Simulation summary

Task: estimate the PBEsol result for anti-CdI2-type dititanium oxide (No. 164) (+2% strain applied along the [1-100] axis).
Answer: volume 12.0 Å3/atom

Task: estimate the r2SCAN result for HP-clinoenstatite magnesium metasilicate.
Answer: volume 10.1 Å3/atom
In experiments on MgSiO3 (Pbca), the volume is 10.41 Å³/atom (diffraction).

Task: estimate the HSE06 result for Hf3ScN (No. 63).
Answer: volume 18.6 Å3/atom

Q: What does PET-OMat-S (machine-learned potential) give for Ag4Cd2Si2SeS7 (No. 6)?
A: The volume is 23.2 Å3/atom.

Task: estimate the PBEsol result for Mg5SSe4 (I4/mmm) (+1.5% biaxial strain in the (001) plane).
Answer: volume 20.1 Å3/atom

Q: What does r2SCAN give for ScInN2 (No. 59) (-3% strain applied along the [001] axis)?
A: The volume is 11.9 Å3/atom.

Q: What does PET-OMAD-S (machine-learned potential) give for Cu2InGaS4 (I-4) (+1.5% uniaxial strain along [110])?
A: The volume is 19.6 Å3/atom.

Q: What does SevenNet-l3i5 (machine-learned potential) give for stannite Cu2CdSnSe4 (I-42m)?
A: The volume is 25.4 Å3/atom.
As measured, it has a volume of 24.26 Å³/atom (diffraction).

Q: What does GAM give for CSiGe2 (No. 25)?
A: The volume is 16.5 Å3/atom.

Task: estimate the r2SCAN result for Au8SF6 (No. 148).
Answer: volume 16.2 Å3/atom

Q: What does LAK give for MgNbIrNi (No. 216)?
A: The volume is 15.2 Å3/atom.

Task: estimate the PET-OMAD-S (machine-learned potential) result for In5P3As2 (No. 119).
Answer: volume 26.5 Å3/atom

Task: estimate the AM05 result for Rh7Ga (Fm-3m).
Answer: volume 13.4 Å3/atom

Q: What does optB86b-vdW give for Nb5Mo (Cmmm)?
A: The volume is 17.5 Å3/atom.

Q: What does PBEsol give for Cd2Zn2STe2Se (No. 6)?
A: The volume is 27.1 Å3/atom.

Task: estimate the r2SCAN result for Cu2ZnTiS2Se2 (No. 42).
Answer: volume 20.3 Å3/atom

Task: estimate the PET-OMat-S (machine-learned potential) result for LuPdAs (No. 62).
Answer: volume 18.7 Å3/atom

Task: estimate the PET-OMat-S (machine-learned potential) result for InAl2P3 (No. 119) (+1% strain applied along the [001] axis).
Answer: volume 22.6 Å3/atom

Task: estimate the r²SCAN+D3(BJ) result for phosphorus (No. 10) (+1% strain applied along the [010] axis).
Answer: volume 20.0 Å3/atom
As measured, unstrained P (Cmce) has a volume of 19.03 Å³/atom (293 K, diffraction).

Task: estimate the MACE-MPA-0 (machine-learned potential) result for antiperovskite SnY3C.
Answer: volume 23.5 Å3/atom

Q: What does HSE06 give for TlFeB2O6 (R-3) (remark: not the ground state)?
A: The volume is 10.1 Å3/atom.

Q: What does PBEsol give for BaRu2Sn (R-3m)?
A: The volume is 25.8 Å3/atom.

Task: estimate the SevenNet-l3i5 (machine-learned potential) result for Mg3O2Se (No. 9).
Answer: volume 15.9 Å3/atom

Q: What does BEEF-vdW give for SrCa3S4 (No. 65)?
A: The volume is 24.9 Å3/atom.